First-principles data

| Formula | Symmetry | Case | Theory | Remark | Result | measured |
|---|---|---|---|---|---|---|
| BaCa2MgSi2O8 | P-3, no. 147 | oxygen-site sulfur (SO) (4-fold site), 4.17% S doping | evGW0@PBEsol | - | calculated widest gap in the density of states around E_F 6.810 eV; calculated HOMO-LUMO energy gap ΔE_HL 6.810 eV | - |
| cadmium stannate | Pbam, no. 55 | tin-site scandium (ScSn), 1 of 4 replaced | TPSSh | - | calculated widest gap in the density of states around E_F 1.404 eV; calculated HOMO-LUMO energy gap ΔE_HL 0.000 eV; total spin magnetic moment of the cell 1 μB; maximum spin magnetic moment on a single atom 0.153 μB | - |
| magnesium aluminate | I41/amd, no. 141 | - | AM05 | - | calculated widest gap in the density of states around E_F 5.344 eV; calculated HOMO-LUMO energy gap ΔE_HL 5.344 eV | - |
| CaCu2S2 | P-3m1, no. 164 | sulfur-site oxygen (OS), 1 of 18 replaced | HISS+SOC | - | calculated widest gap in the density of states around E_F 2.919 eV; calculated HOMO-LUMO energy gap ΔE_HL 2.919 eV | - |
| ordered Ga0.375Al0.625N | Pm, no. 6 | aluminum-site scandium (ScAl) (site 3 of 4), 1 of 10 replaced | r²SCAN | - | calculated widest gap in the density of states around E_F 3.747 eV; calculated HOMO-LUMO energy gap ΔE_HL 3.747 eV | - |
| Cu2ZnSnS4 | I-42m | Zr substituting for Zn, 1 in 4 | HSE06 | - | calculated widest gap in the density of states around E_F 0.376 eV; calculated HOMO-LUMO energy gap ΔE_HL 0.000 eV | - |
| BSi2P | I-42d, no. 122 | - | vdW-DF3-opt1 | - | calculated widest gap in the density of states around E_F 0.351 eV; calculated HOMO-LUMO energy gap ΔE_HL 0.351 eV | - |
| In2AlAs3 | Pm, no. 6 | aluminum-site iron (FeAl) (site 1 of 2), 1 of 4 replaced | HSE06 | - | calculated widest gap in the density of states around E_F 0.617 eV; calculated HOMO-LUMO energy gap ΔE_HL 0.617 eV; total spin magnetic moment of the cell 5 μB; maximum spin magnetic moment on a single atom 3.842 μB | - |
| CuAs3O8 | C2/m, no. 12 | copper-site mercury (HgCu), 1 of 4 replaced | HSE06 | doubtful: it relaxed to a cell whose proportions differ from the given one's by over 8% | calculated widest gap in the density of states around E_F 0.875 eV; calculated HOMO-LUMO energy gap ΔE_HL 0.000 eV | - |
| GaSBr | Pmn21, no. 31 | gallium-site aluminum (AlGa), 1 of 8 replaced | M05-2X | - | calculated widest gap in the density of states around E_F 6.231 eV; calculated HOMO-LUMO energy gap ΔE_HL 6.231 eV | - |
| In2Si2O7 | Fd-3m | Hg substituting for In, 1 in 8 | DD-PBE0 | doubtful: the moment doesn't fit the electron count, so bands are partly filled on this k-mesh | calculated widest gap in the density of states around E_F 3.054 eV; calculated HOMO-LUMO energy gap ΔE_HL 0.000 eV; total spin magnetic moment of the cell 0.500 μB; maximum spin magnetic moment on a single atom 0.128 μB | - |
| Bi3SbSeTe5 | Cm, no. 8 | neutral bismuth vacancy (VBi) (site 1 of 3), supercell of 30 atoms | HSE06+D3(BJ) | doubtful | calculated widest gap in the density of states around E_F 0.488 eV; total spin magnetic moment of the cell 0.000 μB; maximum spin magnetic moment on a single atom 0.000 μB | - |
| Na4MgGe2Se6 | C2, no. 5 | sodium-site lithium (LiNa) (site 4 of 4), 1 of 8 replaced | GW (G0W0 from HSE06) | - | calculated widest gap in the density of states around E_F 3.770 eV; calculated HOMO-LUMO energy gap ΔE_HL 3.770 eV | undoped Na4MgGe2Se6 (C2): band gap = 2.53 eV (UV-vis-NIR diffuse reflectance) |
| vanadium oxydifluoride | Pnn2, no. 34 | - | HSE06 | doubtful | calculated widest gap in the density of states around E_F 3.414 eV | - |
| BaBi2F12 | P-1, no. 2 | - | HSE06+D3(BJ) | - | calculated widest gap in the density of states around E_F 5.365 eV; calculated HOMO-LUMO energy gap ΔE_HL 4.888 eV | - |
| Na3Sr2CaSb2Bi | Amm2, no. 38 | - | vdW-DF2 | - | calculated widest gap in the density of states around E_F 0.777 eV; calculated HOMO-LUMO energy gap ΔE_HL 0.777 eV | - |
| K3Nb2BiO9 | P-3m1 | neutral K vacancy (site 1 of 2), 30-atom cell | SCAN+rVV10 | - | calculated widest gap in the density of states around E_F 1.383 eV; calculated HOMO-LUMO energy gap ΔE_HL 0.000 eV | - |
| RbAu3Si | R3, no. 146 | silicon-site germanium (GeSi), 1 of 7 replaced | HSE06 | - | calculated widest gap in the density of states around E_F 0.298 eV; calculated HOMO-LUMO energy gap ΔE_HL 0.298 eV | - |
| γ-CuMoO4 | P-1 | - | M08-SO | doubtful: the run may have ended in a false, metastable or unconverged electronic or spin state | calculated widest gap in the density of states around E_F 7.013 eV; calculated HOMO-LUMO energy gap ΔE_HL 7.013 eV | - |
| ordered CdSe0.25Te0.75 | Pc, no. 7 | neutral antisite cadmium on the tellurium sublattice (CdTe) (site 3 of 3), supercell of 32 atoms | OFR2 | - | calculated widest gap in the density of states around E_F 0.202 eV; calculated HOMO-LUMO energy gap ΔE_HL 0.023 eV | - |
| magnesium peroxide | Pa-3, no. 205 | oxygen-site beryllium (BeO), 3.12% Be doping | HSE06 | - | calculated widest gap in the density of states around E_F 4.072 eV; calculated HOMO-LUMO energy gap ΔE_HL 4.072 eV | MgO2 (Pa-3): optical gap = 4.41 eV (nanostructure, UV-Vis absorption) |
| GaAl5N5P | Cm, no. 8 | nitrogen-site carbon (CN) (site 2 of 5), 1 of 15 replaced | DSH | doubtful | calculated widest gap in the density of states around E_F 0.986 eV; total spin magnetic moment of the cell 0.000 μB; maximum spin magnetic moment on a single atom 0.000 μB | - |
| Sr2CaNAs | Imma, no. 74 | - | PBEsol | - | calculated widest gap in the density of states around E_F 0.278 eV; calculated HOMO-LUMO energy gap ΔE_HL 0.278 eV | - |
| Li2BaSiTe4 | I-42m, no. 121 | tellurium-site chlorine (ClTe), 1 of 16 replaced | HSE06 | - | calculated widest gap in the density of states around E_F 0.969 eV; calculated HOMO-LUMO energy gap ΔE_HL 0.000 eV | - |
| Cd2OS | P3m1, no. 156 | neutral oxygen vacancy (VO), supercell of 36 atoms | r2SCAN+D4 | - | calculated widest gap in the density of states around E_F 0.971 eV; calculated HOMO-LUMO energy gap ΔE_HL 0.971 eV | - |
| Bi2CN17 | P1 | far pair | DD-r2SCANH | doubtful | calculated widest gap in the density of states around E_F 2.107 eV | - |
| Zn7SeTe6 | R3m | neutral Te vacancy (site 5 of 6), 42-atom cell | HSE06 | - | calculated widest gap in the density of states around E_F 1.601 eV; calculated HOMO-LUMO energy gap ΔE_HL 1.601 eV | - |
| scheelite zirconium germanate | - | zirconium-site gallium (GaZr), 1 of 8 replaced | HSE06 | doubtful: a hybrid seldom loses a moment, so this one has probably kept a false state from its start | calculated widest gap in the density of states around E_F 5.238 eV; calculated HOMO-LUMO energy gap ΔE_HL 0.000 eV; total spin magnetic moment of the cell 0.000 μB; maximum spin magnetic moment on a single atom 0.000 μB | - |
| Ga5Al3TeSe7 | P3m1, no. 156 | selenium-site antimony (SbSe) (site 4 of 7), 3.57% Sb doping | LDA | - | calculated widest gap in the density of states around E_F 0.374 eV; calculated HOMO-LUMO energy gap ΔE_HL 0.000 eV | - |
| alpha-Ga4GeO8 | C2/m | S substituting for O (next to 2 Ga and 1 Ge), 6.25% S | HSE06 | - | calculated widest gap in the density of states around E_F 3.135 eV; calculated HOMO-LUMO energy gap ΔE_HL 3.135 eV | - |
| NaGaGeS4 | I-4 | Si substituting for Ge, 1 in 4 | DD-r2SCANH | - | calculated widest gap in the density of states around E_F 4.878 eV; calculated HOMO-LUMO energy gap ΔE_HL 4.878 eV | - |
| cubic CaSiO3 perovskite | Pm-3m | Co substituting for Ca, 25% Co | r²SCAN | doubtful: the cell's symmetry or starting geometry may have kept it from a lower structure | calculated widest gap in the density of states around E_F 2.507 eV; calculated HOMO-LUMO energy gap ΔE_HL 1.776 eV | - |